DFT results

## CuWAl6 in No. 123, lattice fixed to that of TiWAl6
DFT (PBEsol) results
⟨dNN⟩: 2.681 Å
mean bond length between the Cu site and its 12 nearest neighbours: 2.773 Å

## CdSnSeTe in P3m1, on the lattice of CdZnSeTe
HSEsol results
theoretical bandgap: 0.00 eV

## InCuS2 in No. 156
PBE0 results
theoretical bandgap: 1.95 eV
experiment: InCuS2 (I-42d): band gap 1.57 eV

## Ca3NSb in No. 221, -3% (111) biaxial strain
revPBE+D3(BJ) results
remark: doubtful: the gap is so narrow that the bands may be inverted
direction-averaged hole mass mh (harmonic mean): 0.129 m₀

## ceria (CeO2) in Fm-3m, +0.75% biaxial strain in the (001) plane
DFT (PBEsol) results
atomic volume: 13.2 Å³ per atom
experiment: unstrained CeO2 (Fm-3m): volume 13.18 Å³/atom (298 K, diffraction)

## InAlO3 in R3m
GW (G0W0 from PBEsol) results
theoretical bandgap: 4.04 eV

## TiSi2C3 in No. 119
DFT (PBEsol) results
theoretical bandgap: 0.75 eV

## TiSiC2 in No. 156, under uniaxial strain of -1% in the [1-100] direction
revPBE results
remark: doubtful: the k-points may have missed a band edge, or a crossing of bands
theoretical Eg (direct): 1.080 eV

## anatase (TiO2)
MACE-MPA-0 (machine-learned potential) results
enthalpy of formation: -3.21 eV/atom
experiment: formation enthalpy -939.7 kJ/mol (anatase, 298 K)

## BeZnS2 in No. 115
DFT (PBEsol) results
elastic stiffness constant C13: 67.51 GPa
elastic stiffness constant C33: 133.6 GPa
elastic stiffness constant C44: 60.65 GPa
ν_VRH: 0.275
aggregate compressional wave velocity VP: 6.580 km s⁻¹
transverse sound velocity vt of the polycrystalline aggregate: 3.666 km s⁻¹

## NaLiSe in No. 216
DFT-LDA results
atomic volume: 21.3 Å³ per atom

## fcc Ir in No. 225
r2SCAN meta-GGA results
electrical resistivity at 300 K: 4.7 μΩ-cm
experiment: resistivity 5.3 μΩ cm (fcc, 273 K)